Simulation summary

1. MoWTaP3 (Amm2), uniaxial strain ε = +1.2% along [100]: PBEsol V/N 15 A^3/atom
2. VNbN2 (Pmm2): WC V/N 10 A^3/atom
3. NbZrHfN3 (P3m1), uniaxial strain ε = +4.5% along [0001]: PBEsol V/N 11 A^3/atom
4. TiGe (F-43m): rSCAN V/N 25 A^3/atom
5. CuSrBaO3 (Imm2), under biaxial strain of -1% in the (001) plane: PBE V/N 16 A^3/atom
6. hexagonal LiI, under biaxial strain of -1.5% in the (0001) plane: PBEsol V/N 31 A^3/atom [measured: unstrained LiI (Fm-3m): volume 27.00 Å³/atom (diffraction)]
7. ordered Cd0.5Hg0.5Te (P3m1): Stillinger-Weber (force field) V/N 34 A^3/atom
8. Pb3Ti2SnO9 (Pm), -2% biaxial strain in the (001) plane: PBEsol V/N 13 A^3/atom
9. Zn2Mg2OF6 (Pmmn): PBEsol V/N 11 A^3/atom
10. GaYO3 (C2/m): r2SCAN V/N 13 A^3/atom
11. NiTeO4 (P21/c): PBE+U V/N 11 A^3/atom
12. AlTa3C2 MAX phase: PBE V/N 13 A^3/atom [measured: volume 13.18 Å³/atom (293 K, diffraction)]
13. ScCoBO4 (Pmc21): PBE+U V/N 11 A^3/atom
14. Ge2ZrNbO6 (Pmm2): optB88-vdW V/N 14 A^3/atom
15. Ti2BiNaO6 (P4/mmm): vdW-DF-C09 V/N 12 A^3/atom
16. MnSr3Si5O14 (P321): PBE+U V/N 13 A^3/atom
17. PdSb2 (C2/c), under biaxial strain of -3.6% in the (001) plane: r2SCAN V/N 25 A^3/atom [measured: unstrained PdSb2 (Pa-3): volume 22.45 Å³/atom (diffraction)]
18. Zr2BiKO6 (C2/m), under biaxial strain of +1.5% in the (010) plane: PBE V/N 19 A^3/atom
19. GaScO3 (R32), under biaxial strain of +2% in the (0001) plane: CHGNet 0.3.0 (machine-learned potential) V/N 11 A^3/atom
20. PdPtSi2 (Pmn2_1), uniaxial strain ε = +0.8% along [100]: PBEsol V/N 15 A^3/atom
21. NiZnGa2 (P-3m1), at 4 GPa: PET-MAD-S 1.6 (machine-learned potential) V/N 15 A^3/atom
22. ordered Si0.5Ge0.5 (P-3m1), under biaxial strain of +2.4% in the (11-20) plane: Tersoff (force field) V/N 22 A^3/atom
23. ordered CdS0.5Se0.5 (C2): PET-OMAD-S (machine-learned potential) V/N 26 A^3/atom
24. Ge6SiC5 (Cm), under 12 GPa: PBEsol V/N 12 A^3/atom